Calculated properties

Formula & Symmetry & Method & Result & measured \\
\hline
Ruddlesden-Popper SrLa2Al2O7 & - & DFT-HSE06 & Young's modulus E from the HSE06 hybrid functional 250 GPa; G_HSE06 99 GPa; B 177 GPa & shear modulus 100 GPa, bulk modulus 137 GPa \\
cubic indium oxide & - & DFT-HSE06 & Young's modulus E from the HSE06 hybrid functional 177 GPa; G_HSE06 67 GPa; B 171 GPa & bulk modulus 184 GPa (powder, synchrotron XRD in diamond anvil cell at room temperature); In2O3 (phase not stated): Young's modulus 160.03 GPa (film, 298 K, crystallised by plasma bombardment at -800 V bias, on glass, 30 nm indentation depth, nanoindentation) \\
orthorhombic BeAlO(PO4) & #62 & DFT-HSE06 & Young's modulus E from the HSE06 hybrid functional 256 GPa; G_HSE06 103 GPa; bulk modulus calculated with the HSE06 hybrid functional 161 GPa; ratio of Young's modulus to density 79.2 GPa cm³/g & - \\
orthorhombic MnAl(AsO4)2 & #18 & DFT-HSE06 & Young's modulus E from the HSE06 hybrid functional 45 GPa; modulus of elasticity in shear 20.4 GPa; bulk modulus calculated with the HSE06 hybrid functional 18 GPa; Poisson's ratio ν (polycrystalline) 0.092 & - \\
β-aluminum titanate & #63 & DFT-HSE06 & Young's modulus E from the HSE06 hybrid functional 269 GPa; G_HSE06 105 GPa; bulk modulus calculated with the HSE06 hybrid functional 204 GPa; highest single-crystal Young's modulus over all directions (Y_max) 347 GPa & Young's modulus 18 GPa (300 to 1260 K, mean over range, likely microcracked ceramic) \\
Mn2GaAl(AsO4)4 & P-1 & DFT-HSE06 & Young's modulus E from the HSE06 hybrid functional 143 GPa; modulus of elasticity in shear 57.7 GPa; bulk modulus calculated with the HSE06 hybrid functional 90 GPa; Poisson's ratio ν (polycrystalline) 0.236 & - \\
Be3(BO3)(CO3)(OH) & P1 & DFT-HSE06 & Young's modulus E from the HSE06 hybrid functional 158 GPa; G_HSE06 63 GPa; bulk modulus calculated with the HSE06 hybrid functional 104 GPa; ratio of Young's modulus to density 67.4 GPa cm³/g & - \\
rhombohedral MgTiO2 & #160 & DFT-HSE06 & Young's modulus E from the HSE06 hybrid functional 390 GPa; G_HSE06 163 GPa; B 212 GPa & - \\